We ran DFT (r2SCAN) on a cobalt-for-iridium substitution (CoIr) in cubic Cr3Ir [Pm-3n, #223] (25% Co) and found that its a-axis lattice constant is 4.574 Å, its average of the 12 shortest interatomic distances from the doping site is 2.480 Å and its change in average atomic volume is -2.405 %.
When a gallium-for-hafnium substitution (GaHf) in monoclinic hafnium disilicide (HfSi2) [C2/c, #15] (1 in 10) is calculated with DFT (r2SCAN), the a-axis lattice constant is 3.658 Å, the cell parameter along the b axis is 14.78 Å, the lattice constant c is 3.634 Å, the average of the 10 shortest interatomic distances from the doping site is 2.798 Å and the change in average atomic volume is 1.174 %.
When a copper-for-cadmium substitution (CuCd) in rhombohedral Cd3Zn4Se7 [R3, #146] (1 in 6) is calculated with DFT (r2SCAN), the a-axis lattice constant is 10.85 Å, the lattice constant c is 10.10 Å, the average of the 4 shortest interatomic distances from the doping site is 2.425 Å and the change in average atomic volume is -2.349 %.
When a zirconium-for-calcium substitution (ZrCa) in tetragonal Ba2CaMg3 [P4/mmm, #123] (25% Zr) is calculated with DFT (r2SCAN), the a-axis lattice constant is 4.124 Å, the lattice constant c is 13.03 Å, the average of the 8 shortest interatomic distances from the doping site is 3.146 Å and the change in average atomic volume is -3.275 %.
When C substituting for Se (3-fold site) in Mo3Se4 [R-3] (1 in 16) is calculated with DFT (r2SCAN), the a-axis lattice constant is 9.839 Å, the lattice constant c is 11.29 Å, the average of the 3 shortest interatomic distances from the doping site is 1.950 Å and the change in average atomic volume is 0.892 %.
We ran DFT (r2SCAN) on h-tungsten trioxide [P63/mcm, #193] and found that its a-axis lattice constant is 7.451 Å and its lattice constant c is 7.498 Å. As measured, it has a = 7.324, c = 7.663 Å (powder X-ray diffraction).
When a ruthenium-for-iron substitution (RuFe) (next to 8 Fe) in D03 Fe3Ga [Fm-3m, #225] (1 in 24) is calculated with DFT-PBEsol, the a-axis lattice constant is 5.688 Å, the average of the 8 shortest interatomic distances from the doping site is 2.501 Å and the change in average atomic volume is 1.113 %.
When an iron-for-silver substitution (FeAg) (3-fold site) in trigonal Ag5Pb2O6 [P-31m, #162] (1 in 10) is calculated with DFT (r2SCAN), the a-axis lattice constant is 5.982 Å, the lattice constant c is 6.381 Å, the average of the 3 shortest interatomic distances from the doping site is 1.863 Å and the change in average atomic volume is -0.198 %.
We ran DFT (r2SCAN) on Ni substituting for Co in ZrCo2Zn [Fm-3m] (1 in 16) and found that its a-axis lattice constant is 5.987 Å, its average of the 8 shortest interatomic distances from the doping site is 2.601 Å and its change in average atomic volume is 0.200 %.
We ran DFT-PBEsol on Mn2Fe3Al3 [Immm] and found that its a-axis lattice constant is 2.800 Å, its cell parameter along the b axis is 3.947 Å, its lattice constant c is 16.08 Å, its mass per unit volume is 6.699 g/cm³, its avg. NN distance rNN is 2.362 Å and its average distance d_avg from Mn to the 14 nearest atoms is 2.580 Å.
When a cadmium-for-magnesium substitution (CdMg) in monoclinic MgRh3B [C2, #5] (1 in 6) is calculated with DFT (r2SCAN), the a-axis lattice constant is 5.611 Å, the cell parameter along the b axis is 8.215 Å, the lattice constant c is 2.883 Å, the average distance from the impurity site to its closest neighbour is 2.441 Å and the change in average atomic volume is 0.561 %.
When an aluminum-for-germanium substitution (AlGe) (site 1 of 3) in monoclinic Ti3Nb3Ge4 [C2, #5] (1 in 12) is calculated with DFT (r2SCAN), the a-axis lattice constant is 9.657 Å, the cell parameter along the b axis is 9.687 Å, the lattice constant c is 3.491 Å, the average of the 9 shortest interatomic distances from the doping site is 2.674 Å and the change in average atomic volume is 0.164 %.
We ran DFT (r2SCAN) on a strontium-for-barium substitution (SrBa) in tetragonal BaMgLaRuO6 [I-4, #82] (1 in 4) (remark: not the ground state) and found that its a-axis lattice constant is 5.586 Å, its lattice constant c is 8.038 Å, its average of the 12 shortest interatomic distances from the doping site is 2.784 Å and its change in average atomic volume is -0.961 %.
We ran DFT (r2SCAN) on monoclinic SrPd2S4 [P21/m, #11] and found that its a-axis lattice constant is 6.559 Å, its cell parameter along the b axis is 6.778 Å and its lattice constant c is 7.043 Å.
We ran DFT (r2SCAN) on monoclinic InGaAlP3 [P21, #4] and found that its a-axis lattice constant is 3.950 Å, its cell parameter along the b axis is 6.516 Å and its lattice constant c is 10.46 Å.
We ran DFT-PBEsol on CoSn [Pm-3m] and found that its a-axis lattice constant is 3.104 Å, its mass per unit volume is 9.868 g/cm³, its avg. NN distance rNN is 2.688 Å and its average distance d_avg from Co to the 8 nearest atoms is 2.688 Å.
We ran DFT (r2SCAN) on FeB-type titanium monosilicide and found that its a-axis lattice constant is 6.505 Å, its cell parameter along the b axis is 3.632 Å, its lattice constant c is 4.990 Å, its mass per unit volume is 4.279 g/cm³, its avg. NN distance rNN is 2.476 Å and its average distance d_avg from Ti to the 7 nearest atoms is 2.618 Å. Experiment gives it a = 6.55, b = 3.64, c = 4.99 Å (published cell of synthetic TiSi, on the paper's own axes) and a density of 4.34 g/cm³ (FeB type).
We ran DFT (r2SCAN) on NiCo2S4 [I41/amd] and found that its a-axis lattice constant is 6.571 Å and its lattice constant c is 9.297 Å.
We ran DFT (r2SCAN) on a bromine-for-sulfur substitution (BrS) in monoclinic Cu2HgSnS2Se2 [C2, #5] (1 in 8) and found that its a-axis lattice constant is 12.79 Å, its cell parameter along the b axis is 5.731 Å, its lattice constant c is 5.754 Å, its average of the 4 shortest interatomic distances from the doping site is 2.769 Å and its change in average atomic volume is 2.181 %.
We ran DFT (r2SCAN) on Mg5Pt3 [I4/mcm] and found that its a-axis lattice constant is 10.24 Å, its lattice constant c is 5.307 Å, its mass per unit volume is 8.436 g/cm³, its avg. NN distance rNN is 2.693 Å and its minimum distance between any two atoms is 2.653 Å.
When a selenium-for-tin substitution (SeSn) in cubic barium stannate (1 in 8) is calculated with DFT (r2SCAN), the a-axis lattice constant is 4.138 Å, the average of the 6 shortest interatomic distances from the doping site is 2.057 Å and the change in average atomic volume is 0.492 %.
We ran DFT (r2SCAN) on ScNbPd6 [P4/mmm] and found that its a-axis lattice constant is 3.946 Å and its lattice constant c is 7.933 Å.
We ran hybrid DFT (HSE06) on Na substituting for Li (4-fold site) in K2Li3I5 [C2/m] (1 in 9) and found that its a-axis lattice constant is 15.72 Å, its cell parameter along the b axis is 4.608 Å, its lattice constant c is 11.32 Å, its average of the 4 shortest interatomic distances from the doping site is 3.065 Å and its change in average atomic volume is 1.755 %.
When γ-TiAl [P4/mmm] is calculated with DFT-PBEsol, the a-axis lattice constant is 2.796 Å and the lattice constant c is 4.037 Å. When TiAl (tetragonal P4/mmm) is measured, a = 2.831, c = 4.067 Å (phase in multiphase Ta-doped Ti-Al alloy, XRD Rietveld refinement).